With PET-OMAD-S (machine-learned potential), we obtain for LaPd₂Sb in R-3m an elastic constant C44 of 19.88 GPa, a VRH Poisson's ratio of 0.359, a vL (polycrystal) of 3.730 km s⁻¹, an aggregate shear-wave velocity VS of 1.748 km s⁻¹ and a Debye temperature derived from elastic moduli of 209.6 K. With optB86b-vdW, we obtain for WRu₂Ni in P4/mmm an elastic constant C13 of 252.9 GPa, an elastic constant C33 of 432.0 GPa, an elastic constant C44 of 199.7 GPa, a VRH Poisson's ratio of 0.284, a vL (polycrystal) of 6.076 km s⁻¹ and an aggregate shear-wave velocity VS of 3.336 km s⁻¹. Calculations on Zn₂Mn₂S₃Te in Pm with MACE-MPA-0 (machine-learned potential) yield a formation energy of -0.45 eV atom⁻¹. Calculations on CsVI₆ in C2/m with DFT-r2SCAN (remark: doubtful: it relaxed to a cell whose proportions differ from the given one's by over 8%) yield a V/N of 43.6 A^3/atom. Calculations on Ag₂CuAsO₄ in I-4 with DFT-PBEsol yield a lowest optical-branch frequency at the BZ center (negative for an imaginary mode) of -61.15 cm⁻¹. Calculations on TiPtSi in P-62m with DFT-PBEsol yield a GH of 100.7 GPa, a VRH Young's modulus of 259.5 GPa, an elastic constant C11 of 348.4 GPa, an elastic constant C12 of 145.7 GPa, an elastic constant C13 of 143.2 GPa and an elastic constant C33 of 289.4 GPa. Calculations on BaSrZnSeO₆ in F-43m with sX-LDA yield a computed band-gap energy of 2.50 eV. With SevenNet-l3i5+D3(BJ) (machine-learned potential), we obtain for MgCdZnO₃ in R3m a V/N of 13.5 A^3/atom. With DFT-HSE06, we obtain for LuTaO4 in P2/c (+2.4% uniaxial strain along [010]) a unit cell dimension a of 4.976 angstrom, a lattice parameter b of 5.814 angstrom, a c of 5.214 angstrom, a calculated density of 9.259 g/cm³, a mean NN distance of 1.968 angstrom and a minimum distance from Lu to its nearest neighbors of 2.193 angstrom. In experiments on LuTaO4 (M'-type fergusonite, P2/a, P2/c), a = 5.237, b = 5.424, c = 5.058 Å (ceramic, P2/a setting, powder XRD, on the paper's own axes). In experiments on unstrained LuTaO4 (phase not stated), the density is 9.75 g/cm³. With HSE06+BSE, we obtain for NaLuRuH₆ in F-43m ([110]–[001] shear strain: +2.25%) (remark: doubtful) a lowest direct exciton binding energy of 0.532 eV and a n(589 nm) with excitonic effects of 2.470. With DFT-PBEsol, we obtain for Ag₂Zn₃ in P-3m1 a V/N of 16.9 A^3/atom. With DFT (LDA), we obtain for Hf₂RuAl₃ in R-3m a formation energy of -0.56 eV atom⁻¹. With DFT-PBEsol, we obtain for HfTiFe₄ in F-43m (remark: doubtful) an elastic constant C44 of 99.60 GPa, a maximum spin magnetic moment on a single atom of 1.700 μB, a VRH Poisson's ratio of 0.303, a vL (polycrystal) of 5.520 km s⁻¹, an aggregate shear-wave velocity VS of 2.933 km s⁻¹ and a Debye temperature derived from elastic moduli of 415.9 K. Calculations on BaSrAuGa in R3m with vdW-DF3-opt1 yield a DOS within ~0.2 eV of EF of 0.812 states/eV per atom and an average Fermi velocity of 2.717 10⁵ m/s. With r²SCANh, we obtain for HgPbZn₃S₃Te₂ in Cm a V/N of 26.4 A^3/atom. With DFT-PBEsol, we obtain for TaCo2Al in Fm-3m (-0.75% uniaxial strain along [110]) (remark: without LO-TO splitting) a highest optical phonon frequency at Γ of 330 cm⁻¹. With HSE06+D3(BJ), we obtain for Ga6Se5S in P3m1 (at 1.5 GPa) a V/N of 22.3 A^3/atom. With DFT-r2SCAN, we obtain for MgRh₂Ga in Fm-3m a calculated density of 8.973 g/cm³, a mean NN distance of 2.622 angstrom, a unit cell dimension a of 6.055 angstrom and a ⟨dNN⟩ (Ga site, 8-fold coordination) of 2.622 angstrom. With DFT-PBEsol, we obtain for TaRhCo in P6₃/mmc (ε_biax = -1.5% in the (0001) plane) (remark: without LO-TO splitting) a highest optical phonon frequency at Γ of 256 cm⁻¹. With optB86b-vdW, we obtain for InGaAlVAs₄ in Pm a maximum spin magnetic moment on a single atom of 1.829 μB. With DFT-PBEsol, we obtain for Rh₂PdZn₃ in P4/mmm (remark: without LO-TO splitting) a highest optical phonon frequency at Γ of 232 cm⁻¹. With DFT-PBEsol, we obtain for Ta6O in C2/m (+2.4% biaxial strain in the (001) plane) (remark: without LO-TO splitting) a highest optical phonon frequency at Γ of 644 cm⁻¹. Calculations on wurtzite CdS in P63mc (+0.75% shear strain between [0001] and [1-100]) with Stillinger-Weber (force field) yield an E_strained − E_unstrained of 0.170 meV/atom and a shear stress component of 0.296 GPa. Calculations on Ba₂Zn₂AsSbF₂ in P4mm (uniaxial strain ∥ [100]: -1.5%) with GAM (remark: without LO-TO splitting) yield a highest optical phonon frequency at Γ of 242 cm⁻¹.